Computed values

compound; space group; system; theory; remark; result; experiment
WSnSe4; -; 2D form; GGA-PBE; -; WF 5.06 eV; -
ordered Ta0.25Nb0.75C; Cmmm; -; MACE-MPA-0 (machine-learned potential); -; mean atomic volume 11.4 Å³ per atom; -
RbLaS2; R-3m; +1% biaxial strain parallel to (0001); WC; -; mean atomic volume 30.1 Å³ per atom; unstrained RbLaS2 (R-3m): volume 30.54 Å³/atom (293 K, diffraction)
Ba2HfS4; I4/mmm; +1.5% biaxial strain parallel to (100); GGA-PBE; doubtful; distance from barium to the closest atom in its first coordination shell 3.147 Å; -
Li2CO3; C2/m; -; PBE+D4; -; calculated band gap 4.51 eV; Li2CO3 (C2/c): optical gap 7.5 eV (roughly, between 7.1 and 7.6 eV by the onset's assumed shape, at 295 K, by reflection electron energy loss spectroscopy)
TiTaSi2; P-6m2; -; GGA-PBE; -; "density of electronic states g(E) within roughly 0.2 eV on either side of the Fermi level 0.455 states/eV per atom; avg. Fermi velocity vF 6.336 10⁵ m/s"; -
Li3PS4; I-42m; +1.5% biaxial strain parallel to (110); GGA-PBE; doubtful; hole effective mass mh* harmonically averaged over directions 1.607 mₑ; -
GaAlNSb; Pm; -; GGA-PBE; -; "density 5.138 g cm⁻³; mean NN distance 2.142 Å; unit-cell parameter a 6.135 Å; cell length b 3.641 Å; unit-cell edge length c 6.727 Å; lattice parameter β (conventional cell) 90.49 °"; -